{"formula": "ZnSiCS", "sg": "P3m1", "xc": "GW (G0W0 from PBE)", "calculated bandgap energy [eV]": 2.37}
{"formula": "chalcopyrite MgSiN2", "case": "+1% uniaxial strain along [110]", "xc": "TPSS", "calculated bandgap energy [eV]": 3.57, "observed": "unstrained MgSiN2 (wurtzite-type superstructure, orthorhombic, Pna21): band gap 5.6 eV (powder, X-ray absorption and emission spectroscopy)"}
{"formula": "rhombohedral ordered NbSTe0.5Se0.5", "sg": "R3m, rhombohedral", "case": "+1.5% biaxial strain in the (0001) plane, other dimensions held", "xc": "DFT (LDA)", "calculated bandgap energy [eV]": 0.00}
{"formula": "rhombohedral CdPbSe2", "sg": "R-3m, rhombohedral", "xc": "DFT-PBEsol", "calculated bandgap energy [eV]": 0.28}
{"formula": "cubic Sn3N4", "sg": "I-43d, cubic", "xc": "WC", "calculated bandgap energy [eV]": 0.21, "observed": "Sn3N4 (Fd-3m): band gap 1.6 eV (powder, soft X-ray absorption and emission spectroscopy)"}
{"formula": "tetragonal ZnPbO2", "sg": "P4mm, tetragonal", "case": "on the lattice of ZnSnO2", "xc": "rev-vdW-DF2", "calculated bandgap energy [eV]": 1.11}
{"formula": "BiSbS3", "sg": "C2/m", "xc": "DFT-HSE06", "calculated bandgap energy [eV]": 1.62}
{"formula": "monoclinic CdGa2SnSb4", "sg": "Cm, monoclinic", "case": "on the lattice of CdAl2SnSb4", "xc": "DFT-PBE", "calculated bandgap energy [eV]": 0.00}
{"formula": "cubic perovskite YAlO3", "xc": "HSE03", "calculated bandgap energy [eV]": 4.10}
{"formula": "cubic ZrO2", "sg": "Fm-3m", "case": "at 16 GPa", "xc": "DFT-HSE06", "calculated bandgap energy [eV]": 5.27, "observed": "ZrO2 (cubic fluorite, Fm-3m) at ambient pressure: band gap 5.8 eV (indirect)"}
{"formula": "Sc2Ge2Te5", "sg": "P-3m1", "case": "+6.75% shear strain between [1-100] and [0001]", "xc": "DFT (LDA)", "calculated bandgap energy [eV]": 0.65}
{"formula": "Na2KS3", "sg": "Amm2", "case": "+2.25% uniaxial strain along [100], other dimensions held", "xc": "HSE06@PBE", "calculated bandgap energy [eV]": 2.18}
{"formula": "monoclinic WPtS4", "sg": "P2/m, monoclinic", "xc": "DFT-PBE", "calculated bandgap energy [eV]": 0.00}
{"formula": "TiTaSiGe", "sg": "Pmm2", "case": "+2% uniaxial strain along [010], other dimensions held", "xc": "DFT-r2SCAN", "calculated bandgap energy [eV]": 0.00}
{"formula": "Y2Sc2AlIn3N8", "sg": "P2", "xc": "DFT-r2SCAN", "calculated bandgap energy [eV]": 1.53}
{"formula": "Ga4Se3S", "sg": "R3m", "case": "+1.6% biaxial strain in the (0001) plane", "xc": "GW (G0W0 from PBE)", "calculated bandgap energy [eV]": 1.39}
{"formula": "AlSb", "sg": "F-43m", "xc": "GW (G0W0 from PBE)", "calculated bandgap energy [eV]": 1.70, "observed": "band gap 1.6 eV (300 K)"}
{"formula": "LiBS2", "sg": "P3m1", "case": "-1% uniaxial strain along [0001]", "xc": "rev-vdW-DF2", "remark": "doubtful: the k-points may have missed a band edge, or a crossing of bands", "calculated bandgap energy [eV]": 0.89}
{"formula": "monoclinic InP2N3", "sg": "Cm, monoclinic", "xc": "GW (G0W0 from PBE)", "calculated bandgap energy [eV]": 1.28}
{"formula": "tetragonal Nb2Cu", "sg": "P4/mmm, tetragonal", "case": "on the lattice of Ga2Cu", "xc": "DFT-PBEsol", "calculated bandgap energy [eV]": 0.00}
{"formula": "orthorhombic GeS", "sg": "Pnma, orthorhombic", "xc": "HSE06@PBE", "calculated bandgap energy [eV]": 1.69, "observed": "band gap 1.65 eV"}
{"formula": "rhombohedral ordered LiTa0.5Nb0.5O3", "sg": "R3, rhombohedral", "xc": "RPBE", "calculated bandgap energy [eV]": 3.60}
{"formula": "monoclinic ordered GaP0.75As0.25", "sg": "Cm, monoclinic", "xc": "DFT-HSE06", "calculated bandgap energy [eV]": 2.06, "observed": "GaP0.75As0.25 (alloy, F-43m): band gap 2.12 eV (300 K, indirect, single-crystal epitaxial film, optical measurement)"}
{"formula": "monoclinic HfSi2O6", "sg": "C2, monoclinic", "xc": "PBE+SOC", "calculated bandgap energy [eV]": 5.04}
{"formula": "orthorhombic LiLaSnP2", "sg": "Pmmm, orthorhombic", "case": "on the lattice of LiLaPbP2", "xc": "DFT-PBE", "calculated bandgap energy [eV]": 0.00}
{"formula": "Pt2GeSi", "sg": "Pmn21", "case": "+1.5% uniaxial strain along [010]", "xc": "DFT-PBE", "calculated bandgap energy [eV]": 0.00}
{"formula": "orthorhombic LiCuS2", "sg": "Pnnm, orthorhombic", "case": "-1.5% biaxial strain in the (010) plane", "xc": "DFT-HSE06", "calculated bandgap energy [eV]": 0.93}
{"formula": "Si5GeN8", "sg": "Pm", "case": "+2% biaxial strain in the (001) plane", "xc": "PBE0@PBE", "calculated bandgap energy [eV]": 5.82}
{"formula": "cubic CsRbPtCl6", "sg": "F-43m, cubic", "xc": "HSE06@PBE", "calculated bandgap energy [eV]": 3.34}
{"formula": "orthorhombic AlB3As4", "sg": "Pmm2, orthorhombic", "xc": "DFT (LDA)", "calculated bandgap energy [eV]": 0.00}
{"formula": "CaF2-type PtAl2", "case": "on the lattice of PtGa2", "xc": "MS2", "calculated bandgap energy [eV]": 0.00, "observed": "unstrained PtAl2 (Fm-3m): band gap 0 eV (a metal, no gap)"}
{"formula": "rhombohedral ordered Li0.5Na0.5Cl0.5Br0.5", "sg": "R3m, rhombohedral", "case": "+3% biaxial strain in the (0001) plane, other dimensions held", "xc": "LDA (VWN)", "calculated bandgap energy [eV]": 4.05}